[PBEsol] Hf2CrMn3 (R-3m), uniaxially strained by +0.75% along [1-100]: lowest optical phonon at the zone centre (negative if imaginary) = 144.8 cm⁻¹
[PBEsol] NaAgCd4Ga2Se8 (Pm): volume = 26.8 Å³ per atom
[HSE06] MnBeZn2O4 (I-42m): calculated band gap = 2.18 eV
[HSE06+D3(BJ)] Al2NP (R3m): calculated band gap = 0.27 eV
[EAM (force field)] TaAu2Al (P63/mmc) (remark: doubtful: it relaxed to a cell whose proportions differ from the given one's by over 8%): shear modulus (Hill average) = 21.57 GPa, Young's modulus (Hill average) = 60.62 GPa, elastic constant C11 = 126.8 GPa, elastic constant C12 = 83.63 GPa, elastic constant C13 = 86.70 GPa, elastic constant C33 = 224.1 GPa
[LMBJ] CsRbTe2 (Pmc2_1), (001) biaxial strain, ε = +2%: calculated band gap = 1.71 eV
[AM05] MgGa2Al2 (I4/mmm): density of states within about 0.2 eV of the Fermi level = 0.305 states/eV per atom
[r2SCAN] Ir6Pb5Ge (R32): density of states within about 0.4 eV of the Fermi level = 0.441 states/eV per atom, highest zone-centre vibration of the computed cell = 208.3 cm⁻¹, energy of mixing from IrPb and IrGe in the P63/mmc structure = 6.087 meV/atom
[SevenNet-l3i5 (machine-learned potential)] Ga7P2N2Sb3 (R3m): elastic constant C11 = 76.85 GPa, elastic constant C12 = 83.65 GPa, elastic constant C13 = 48.91 GPa, elastic constant C33 = 117.0 GPa, elastic constant C44 = 21.49 GPa
[rVV10] Ti3Se2 (I4/mmm) (remark: without LO-TO splitting): top optical phonon = 312 cm⁻¹
[PBEsol] CsScTe2 (R3m): calculated smallest direct gap = 1.113 eV
[r2SCAN] CdZn3S4 (Amm2), (001) biaxial strain, ε = -0.8%: static permittivity = 8.8
[PBEsol] Al8Sb5As3 (R3): energy of formation = -0.12 eV per atom
[HISS] Cs2GaF5 (P4/mmm): elastic Debye temperature = 217.2 K
[LDA] TiGeO4 (I-4m2): calculated band gap = 2.56 eV
[rev-vdW-DF2] epsilon-InSe (P-6m2), (0001) biaxial strain, ε = +2.4% (remark: without LO-TO splitting): top optical phonon = 210 cm⁻¹ [experimental value: unstrained InSe (P-6m2): highest zone-centre phonon = 226 cm⁻¹ (Raman scattering)]
[HSE06] NiSiO3 (R-3), uniaxially strained by -2.25% along [0001]: net moment = 0.40 μB per atom
[SevenNet-l3i5 (machine-learned potential)] MgHfIrRh (F-43m) (remark: without LO-TO splitting): top optical phonon = 262 cm⁻¹
[HSE06] half-Heusler HfPtGe, uniaxially strained by +1.2% along [001]: volume = 19.3 Å³ per atom
[LAK] LaNiGa3 (I4mm): density of states within about 0.2 eV of the Fermi level = 0.470 states/eV per atom
[r2SCAN+SOC] NbMo2W (Ama2): volume = 16.5 Å³ per atom
[r2SCAN+D3(BJ)] ZrTaSeTe3 (P3m1), -0.5% biaxial strain in the (0001) plane: calculated band gap = 0.00 eV
[r2SCAN] Sb3GaN2As2 (Amm2): energy of formation = 0.38 eV per atom
[MACE-MPA-0 (machine-learned potential)] ZrPt4Sn (F-43m): energy of formation = -0.56 eV per atom